Simulation summary

In the lab, Zn3As2 (P42/nmc) shows a = 8.34 Å (tP40). Zn₃As₂ (P4₂/nmc) was studied in r2SCAN+D3, where its lattice parameter a equals 8.262 Å and its unit-cell parameter c equals 11.648 Å.
In experiments on CeCo3B2 (P6/mmm), a = 5.058 Å (298 K). CeCo₃B₂ (P6/mmm) was studied in optB86b-vdW, where its lattice parameter a equals 5.013 Å and its unit-cell parameter c equals 3.007 Å.
Measurements on FeB (Pnma) find a = 5.51, b = 2.95, c = 4.06 Å (powder, room-temperature XRD, on the paper's own axes). β-FeB was studied in MS2, where its lattice parameter a equals 5.413 Å, its lattice constant b equals 2.943 Å and its unit-cell parameter c equals 3.978 Å.
When Tm2CdS4 (Fd-3m) is measured, a = 11.085 Å (spinel). Within RPBE, Tm₂CdS₄ (Fd-3m) is found to have a lattice parameter a of 11.306 Å.